First-principles data

[rev-vdW-DF2] rhombohedral manganese(III) bromide (space group R-3), FM: largest atomic spin magnetic moment = 3.719 Bohr magnetons
[rVV10] monoclinic Si2H2Cl4 (space group P2_1/c): volume = 22.3 Å3/atom
[r2SCAN+rVV10] TaMo3S4Te4 (space group Pm): DOS within ~0.4 eV of E_F = 0.287 states/eV per atom
[TASK] orthorhombic GeBrF3 (space group Cmc2_1), P = 3 GPa (remark: doubtful): harmonic mean of the directional hole effective masses = 3.644 m_0
[MACE-MPA-0 (machine-learned potential)] orthorhombic Y3NbO7 (space group Cmcm): formation energy from the elements = -3.43 eV per atom
[DFT (LDA)] trigonal ordered SnS0.5Se1.5 (space group P3m1), at the lattice parameters of W2SSe3: DOS within ~0.2 eV of E_F = 0.524 states/eV per atom
[HSE12s] trigonal ordered Ta0.5Nb0.5Co2 (space group P-3m1), ordered, space group P-3m1, 62% unlike pairs: calculated band gap E_g = 0.00 eV
[HISS] cubic NbCu7 (space group Fm-3m) (remark: doubtful): bulk modulus = 122 GPa
[DFT-r2SCAN] C54 titanium digermanide, uniaxial [010] strain of -3%: DOS within ~0.2 eV of E_F = 0.337 states/eV per atom, strain energy = 11.88 meV per atom, σ_uniaxial (tensile > 0) = -8.112 GPa
[rev-vdW-DF2] tetragonal LiYO2 (space group P4/nmm), at the lattice parameters of LiBiO2 (remark: doubtful): harmonic mean of the directional hole effective masses = 3.338 m_0
[DFT-r2SCAN] monoclinic Ta2CrFeRu2 (space group C2/m), uniaxial [100] strain of +1.5% (remark: doubtful): volume = 14.6 Å3/atom
[DFT-r2SCAN] monoclinic Au2HfSe3 (space group C2/m): volume = 24.0 Å3/atom
[r2SCAN-L] Cd3SnSeTe3 (space group R3m): DOS within ~0.2 eV of E_F = 0.155 states/eV per atom
[DFT-r2SCAN] hexagonal Al4SiC4 (space group P6_3mc), uniaxial [0001] strain of +2%: calculated minimum direct band gap = 2.140 eV [expt.: unstrained Al4SiC4 (hexagonal wurtzite-type Al4SiC4, P63mc): smallest direct gap 3.2 eV (phase modulated spectroscopic ellipsometry)]
[DFT-PBEsol] cubic ordered Ga0.25Al0.75As (space group P-43m) (remark: doubtful): static relative permittivity = 12.5
[MACE-MPA-0 (machine-learned potential)] tetragonal KScNb2O6 (space group I-42m): volume = 12.5 Å3/atom
[rVV10] triclinic C4H12Br6O4Ta2 (space group P-1), P = 1 GPa (remark: doubtful): conduction-band effective mass = 4.44 m_0
[r2SCAN+rVV10] tetragonal Ba2CoCuN (space group P4/mmm): DOS within ~0.2 eV of E_F = 0.443 states/eV per atom
[DFT-r2SCAN] rhombohedral AgLi2InF6 (space group R3): crystallographic density D_x = 4.888 g cm⁻³, average distance from each atom to its closest neighbor = 1.988 Å, cell parameter a = 5.380 Å, unit-cell parameter c = 14.26 Å, avg. NN distance at the Ag site (6 neighbors) = 2.460 Å
[PBEsol+DMFT] tetragonal Zr2VSi2 (space group P4/mbm): largest local d moment surviving at long times in the paramagnet = 0.507 Bohr magnetons, largest instantaneous d-electron local moment = 1.984 Bohr magnetons, effective mass enhancement = 1.303
[DD-r2SCANH] C18H16Cl2N4Pd (space group P-1): calculated band gap E_g = 5.74 eV
[rVV10] trigonal Re2MoSe2Te4 (space group P3m1): DOS within ~0.2 eV of E_F = 0.616 states/eV per atom, spin polarization near the Fermi level = 24.20 %, largest atomic spin magnetic moment = 0.638 Bohr magnetons
[DFT-r2SCAN] orthorhombic ordered Cs1.5Rb0.5IrClBr5 (space group Pmm2) (remark: doubtful: the average over energy may be far from the value at the Fermi level itself, and can even change the other way): spin polarization near the Fermi level = -52.40 %
[DFT-HSE06] Ti4Ru3 (space group R-3), on the lattice of Ti4Co3: DOS within ~0.4 eV of E_F = 0.516 states/eV per atom
[DD-RSH-CAM] rhombohedral elemental fluorine (space group R-3m), P = 4 GPa: calculated band gap E_g = 12.38 eV
[DFT-HSE06] rhombohedral TiPtNi2Al4 (space group R3m): volume = 13.7 Å3/atom
[DFT-PBEsol] monoclinic LiRhSi2 (space group P2_1/m): bulk modulus = 101 GPa
[PBEsol+DMFT] tetragonal FeCo2Ni (space group I-4m2), (001) plane strained biaxially by +0.8%: largest local d moment surviving at long times in the paramagnet = 1.992 Bohr magnetons, largest instantaneous d-electron local moment = 2.459 Bohr magnetons
[mBEEF] triclinic TlC4O2F2 (space group P-1): calculated minimum direct band gap = 3.300 eV
[DFT-r2SCAN] trigonal W2Mo2CrN5 (space group P3m1): volume = 9.8 Å3/atom
[DFT-HSE06] orthorhombic magnesium orthostannate (space group Cmc2_1): crystallographic density D_x = 5.149 g cm⁻³, average distance from each atom to its closest neighbor = 2.050 Å, cell parameter a = 3.001 Å, lattice constant b = 9.906 Å, unit-cell parameter c = 10.04 Å, avg. NN distance at the Sn site (6 neighbors) = 2.073 Å [expt.: Mg2SnO4 (Fd-3m): density 4.74 g/cm³]
[r2SCAN+SOC] cubic UCo4Sn (space group F-43m), uniaxial [111] strain of +0.5%: DOS within ~0.2 eV of E_F = 1.083 states/eV per atom